Ta3Mo5 (space group Imm2) by r2SCAN → formation energy -0.16 eV/atom
K2BaIrO4 (space group I-4m2), +2% biaxial strain in the (001) plane, other dimensions held by AK13 → largest spin moment on one atom 1.753 μB
Rb$_{2}$MgCdF$_{6}$ (space group Fm-3m) by SevenNet-l3i5+D3(BJ) (machine-learned potential) → bulk modulus 65 GPa
SnTeS$_{4}$ (space group P2/m), +3% shear strain between [100] and [010] by N12 (remark: doubtful) → hole mass (harmonic mean over directions) 0.760 m_e
Al₅GaInSb₇ (space group R3m) by mTASK → electron effective mass 0.11 m_e
In4SnTe4 (space group Pa-3) by LDA → electron effective mass 0.08 m_e
RhPdIn$_{2}$ (space group P4/mmm), P4/mmm order with 33% unlike pairs by rVV10 (remark: doubtful) → density of states within about 0.4 eV of the Fermi level 0.496 states/eV per atom, energy relative to the Fm-3m order -17.24 meV/atom
W2CoIrSi2 (space group R-3m) by PBEsol → calculated band gap 0.00 eV
VCo$_{2}$ (space group Immm), on the lattice of VPt2 by BEEF-vdW (remark: doubtful) → magnetic moment 0.61 μB/atom
Sn2MnSe3S3 (space group Cm) by r²SCAN+rVV10 → calculated band gap 0.00 eV
IrAsS (space group Pmn21) by HSE06+BSE → median energy of the optical transitions 4.528 eV
SrCuSeF (space group P4/nmm) by LDA → electron effective mass 0.23 m_e
SiCl$_{4}$ (space group I-43m), at 2 GPa by PBEsol+D3(BJ) → hole mass (harmonic mean over directions) 1.591 m_e
Ti$_{5}$Co$_{4}$Al (space group P4/mmm) by r2SCAN → largest spin moment on one atom 1.225 μB
NbS (space group Fm-3m) by r2SCAN → density 6.478 g/cm³, mean distance to the nearest neighbour 2.521 Å, lattice constant a 5.041 Å, shortest distance from Nb to another atom 2.521 Å
TiTaCo4Ag2 (space group P-4m2) by TM (remark: doubtful: it includes the strain energy of another functional's geometry) → formation energy 0.11 eV/atom
NaLi2MoO4 (space group I-42m) by r2SCAN → lattice constant a 5.225 Å, lattice constant c 6.735 Å, density 3.555 g/cm³, mean distance to the nearest neighbour 1.940 Å
Hg5S4Te (space group I-4) by PBEsol → reflectance at 589 nm 35.58 %, refractive index at 589 nm 3.390, extinction coefficient at 589 nm 1.333, refractive index at 193 nm 2.188, extinction coefficient at 193 nm 1.719
Sr$_{2}$CuO$_{3}$ (space group Immm), -1.5% biaxial strain in the (100) plane by BEEF-vdW → volume 14.9 Å³/atom [observed: unstrained Sr2CuO3 (Immm): volume 14.54 Å³/atom (diffraction)]
Ta2W6NbCr (space group Amm2) by r2SCAN → density of states within about 0.2 eV of the Fermi level 0.442 states/eV per atom
niccolite (NiAs), +2.25% biaxial strain in the (0001) plane by WC → density of states within about 0.2 eV of the Fermi level 0.640 states/eV per atom, mean Fermi velocity 5.093 10⁵ m/s
YSn$_{3}$ (space group P4/mmm), on the lattice of NpSn3 by PET-OMat-S (machine-learned potential) → highest zone-centre vibration of the computed cell 151.4 cm⁻¹
Sr$_{4}$ZnCdGe$_{4}$O$_{2}$S$_{12}$ (space group P-4) by r²SCAN+rVV10 → volume 23.3 Å³/atom
Li$_{2}$CuSbS$_{4}$ (space group Pc) by PBEsol → calculated band gap 0.95 eV